1. rutile VO2 (P42/mnm): PW91 electronic DOS in a window of about ±0.2 eV centered on the Fermi energy 0.484 states/eV per atom, spin polarization near the Fermi level 91.82 %, highest spin magnetic moment among all atomic sites 0.915 μB
2. MoO₆W (Cmm2): PBE (remark: doubtful) ε_s 19.6
3. Ba₃Sr (P6₃/mmc): r²SCAN (remark: doubtful: it includes the strain energy of another functional's geometry) ΔE_f 0.05 eV per atom
4. MgO₂Zn (P6̄m2), uniaxial strain ε = -0.8% along [0001]: PET-OMAD-S (machine-learned potential) strain energy 0.369 meV atom⁻¹, uniaxial stress σ (positive in tension) -1.353 GPa
5. Ag₂Cl₃ (R3̄c): PBE+D3(BJ) (remark: doubtful: it includes the strain energy of another functional's geometry) ΔE_f -0.47 eV per atom
6. HfO₈Zr₃ (Pmm2), uniaxial strain ε = +2% along [001]: PBEsol (remark: doubtful) reciprocal of the direction-averaged inverse hole effective mass 1.220 mₑ
7. HfTiO4 (P-4m2): HSE06 calculated lowest direct band-gap energy E_dir 3.921 eV
8. tin(IV) selenide (SnSe₂) (I4̄2d): LDA calculated E_g 1.10 eV; vs experimental value: SnSe2 (CdI2 type (C6), P-3m1): band gap = 1.0 eV (indirect)
9. Nd₂O₂Sb (I4/mmm), (110) plane strained biaxially by -2%: PBE (remark: doubtful) electronic DOS in a window of about ±0.2 eV centered on the Fermi energy 1.849 states/eV per atom
10. CoHfSi₂W (I4̄m2), (001) plane strained biaxially by +3%: PET-OMat-S (machine-learned potential) V/N 15.5 Å^3/atom
11. Li₂NbO₆Sb (R3̄), ε = +2% along [112̄0], all other strain components zero: PBEsol average nearest-neighbor distance 1.984 Å, shortest Nb–neighbor distance in the first coordination shell 1.978 Å, maximum first-shell bond length around niobium 1.992 Å
12. HZO (HfZrO₄) (R3̄m), at the lattice parameters of HfTiO₄: LDA+U calculated lowest direct band-gap energy E_dir 3.800 eV
13. rutile manganese dioxide: PBE electronic DOS in a window of about ±0.2 eV centered on the Fermi energy 0.187 states/eV per atom, highest spin magnetic moment among all atomic sites 2.444 μB; vs experimental value: ordered moment = 2.34 μB (rutile, for Mn, neutron scattering)
14. Hf₂S₂Se₄Zr, two-dimensional structure, ΔL/L_0 = +2.25% along the in-plane direction orthogonal to a shortest lattice vector, other dimensions clamped: r²SCAN (remark: doubtful) CBM depth below vacuum 4.95 eV
15. N₅Nb₂Ta₃ (Amm2): PET-OMAD-S (machine-learned potential) V/N 10.7 Å^3/atom
16. CoFe₆Ni₅ (P4/mmm): PBEsol V/N 10.8 Å^3/atom